Computed values

[HSE06@PBE] MoSSe (Cm, monoclinic): calculated band-gap energy = 1.21 eV; vs observed: MoSSe (Janus 1H monolayer, P3m1): optical gap = 1.75 eV (monolayer, 77 K, photoluminescence)
[PBE] SnHf2SiO8 (Imm2, orthorhombic): calculated band-gap energy = 2.38 eV